Simulation summary

## WRu₃ in Pm3̄m, #221
DFT-PBEsol results
density of states within about 0.2 eV of the Fermi energy: 0.867 states/eV per atom
average electron speed at the Fermi level: 5.044 10⁵ m/s
direction-averaged Drude plasma frequency: 7.641 eV
⟨ρλ⟩ (orientational average): 5.500 10⁻¹⁶ Ω m²
ΔE (vs. P63/mmc phase): 40.59 meV/atom

## Rh2Zr3Cd in Fmmm, on the lattice of Rh2CdIn3
PET-MAD-S 1.6 (machine-learned potential) results
remark: without LO-TO splitting
maximum zone-center phonon frequency (no LO-TO splitting): 238 cm⁻¹

## Hf₂ZrSSe₅ in Cm, #8
r2SCAN+D3(BJ) results
cell volume per atom: 24.9 A^3/atom

## BaAuSn in P63/mmc, +1.5% biaxial strain in the (11-20) plane, other dimensions held
r2SCAN+SOC results
density of states within about 0.2 eV of the Fermi energy: 0.954 states/eV per atom
strain energy per atom: 4.302 meV/atom
mean in-plane stress σ_∥ (positive = tensile): 1.381 GPa

## YScNi₂Al₄ in Amm2, #38
MACE-MPA-0 (machine-learned potential) results
softest optical mode frequency at q = 0 (negative if unstable): 125.7 cm⁻¹

## theta-MnN in I4/mmm, +2.4% biaxial strain in the (001) plane
DFT-PBEsol results
total magnetic moment per atom: 0.00 μB per atom

## LaIrGa3 in I4mm, on the lattice of LaNiGa3
SOGGA results
remark: without LO-TO splitting
maximum zone-center phonon frequency (no LO-TO splitting): 271 cm⁻¹

## CsRb₅Au₂Br₄ in C2/m, #12
DFT-r2SCAN results
remark: doubtful
electron band mass: 0.98 m_0

## Mo3TeS2Se3 in Cm
HISS+SOC results
calculated energy gap: 1.40 eV

## Y₁₀ZnIn in I4/mmm, #139
SevenNet-0 (machine-learned potential) results
bulk modulus B: 44 GPa

## rutile TiO₂
MACE-MPA-0 (machine-learned potential) results
cell volume per atom: 10.7 A^3/atom
experiment: volume 10.41 Å³/atom (diffraction)

## GaSiO₃ in P3̄1m, #162
MS-PBEl results
formation energy: -2.03 eV atom⁻¹

## In₂Al₂P₃As in R3m, #160, in the unit cell of In₂Ga₂P₃As
PET-OMat-S (machine-learned potential) results
softest optical mode frequency at q = 0 (negative if unstable): 40.46 cm⁻¹

## Na₂MgSiTe₄ in I4̄2m, #121
DFT-HSE06 results
formation energy: -0.73 eV atom⁻¹

## Li2SnO3 in Cmmm, +2.4% uniaxial strain along [100]
GLLB-SC results
calculated minimum direct band gap: 5.145 eV

## BaPdO₃ in P6₃22, #182
DFT-PBEsol results
bulk modulus B: 92 GPa

## Sr₂Zn₄InGaGe₂ in Amm2, #38
DFT-PBEsol results
bulk modulus B: 60 GPa

## PbCdZn₆Se₈ in P4̄2m, #111
PET-OMat-S (machine-learned potential) results
cell volume per atom: 26.3 A^3/atom

## In₃BAs₃Sb in Pmm2, #25
DFT-r2SCAN results
cell volume per atom: 25.6 A^3/atom

## Ta₃NbCo₂ in Fmm2, #42
MS0 results
formation energy: -0.23 eV atom⁻¹

## HgHf₂Ti in P4/mmm, #123, in the unit cell of MgHf₂Ti
DFT (LDA) results
remark: doubtful
density of states within about 0.2 eV of the Fermi energy: 0.766 states/eV per atom

## In₄B₂N₄AsP in Cm, #8, in the unit cell of Ga₄B₂N₄AsP
DFT-HSE06 results
calculated minimum direct band gap: 1.089 eV

## chalcopyrite AgGaS₂, biaxially strained by +3% in the (110) plane
DFT-PBEsol results
calculated minimum direct band gap: 0.818 eV
experiment: unstrained AgGaS2 (chalcopyrite, I-42d): band gap 2.68 eV

## Sr₃Ga₃Ge₂SbO₁₄ in P321, #150, biaxially strained by +1.5% in the (0001) plane
G0W0+BSE results
index of refraction at 589 nm (excitons included): 1.851